DFT results

- Ti5TaBi2 (P4/mmm, no. 123): r2SCAN meta-GGA largest site-resolved magnetic moment 0.73 μ_B, μ_0M_s 0.00 T, Fermi-level spin polarization magnitude 0.00 %, energy of the lowest non-ferromagnetic order relative to the ferromagnetic state -25 meV per magnetic atom
- M-yttrium orthoniobate: GGA-PBEsol shear modulus G 67 GPa, Young's modulus E 176 GPa
- Ba2Nb2O7 (Imma, no. 74), (110) facet: r2SCAN+rVV10 γ_surf 0.85 J m⁻²
- BaAgTeF (P4/nmm): HSE06 with spin-orbit coupling where it matters, averaged at 300 K, over all directions average hole effective mass (HSE06) 0.58 mₑ
- Mg2RuO4 (P4122): r2SCAN meta-GGA atomic volume 10.8 Å³ per atom
- magnesium orthovanadate (Cmce, no. 64): HSEsol heat of formation -2.74 eV atom⁻¹
- Y3As5O12 (R3, no. 146): HSE06 hybrid DFT computed E_gap 4.85 eV
- disodium disilicate (Pccn, no. 56): r2SCAN meta-GGA atomic volume 13.7 Å³ per atom; vs measured: Na2Si2O5 (P21/c): volume 13.64 Å³/atom (diffraction)
- herzenbergite (stannous sulfide): vdW-DF3-opt2 D_calc 5.13 g/cm^3, E_hull (compound itself excluded from the hull) -123 meV/atom; vs measured: density 5.22 g/cm³ (herzenbergite)
- LiAsN2 (I-42d, no. 122), (110) facet, against: water: HSE06, as a correction to r2SCAN+rVV10 (remark: a learned potential puts a cut that couldn't be used 0.29 J/m² lower) ionization potential from the HSE06 hybrid functional 7.47 eV, electron affinity χ calculated with HSE06 2.39 eV
- Zn9In(CN2)10 (P1, no. 1): r2SCAN meta-GGA bulk elastic modulus 72 GPa
- Ni2PtGa (P4/mmm, no. 123): GGA-PBEsol atomic volume 12.3 Å³ per atom
- La5IrS4 (I4/m), (001) surface: r2SCAN meta-GGA r2SCAN-calculated energy of nondissociative adsorption of N2 -0.35 eV
- Zn2(NH2)F3 (Amm2): r2SCAN+rVV10 energy gain upon hole self-trapping 0.74 eV, self-trapped hole level depth 1.85 eV
- Cs3Nb9Sb7 (C2/m, no. 12): r2SCAN+rVV10 D_calc 6.77 g/cm^3, E_hull (compound itself excluded from the hull) 88 meV/atom, energy of cohesion 4.73 eV atom⁻¹, DOS at the Fermi level 0.44 per eV per atom
- AgPHSF (P21/c): HSE06 hybrid DFT computed E_gap 3.35 eV
- Li2Ga2TiGeO8 (P212121, no. 19): HSE06 hybrid DFT computed E_gap 5.04 eV
- PtTlPb (P4/nmm, no. 129), (201) facet: r2SCAN+rVV10 γ_surf 0.74 J m⁻²
- Ag5Bi4Se4S5 (I4/mmm, no. 139), (112) facet: r2SCAN+rVV10 γ_surf 0.46 J m⁻²
- NbSb31O48 (P1): r2SCANh D_calc 5.66 g/cm^3
- WReO6 (P4/mmm): r2SCAN meta-GGA heat of formation -2.01 eV atom⁻¹
- CsCl-type RuGa, (221) facet: r2SCAN meta-GGA WF 4.78 eV
- Ac3O3(BO3) (Cmc21, no. 36): r2SCAN meta-GGA bulk elastic modulus 97 GPa
- tellurium(VI) fluoride (R-3, no. 148), (11-29) facet: r2SCAN+rVV10 γ_surf 0.13 J m⁻²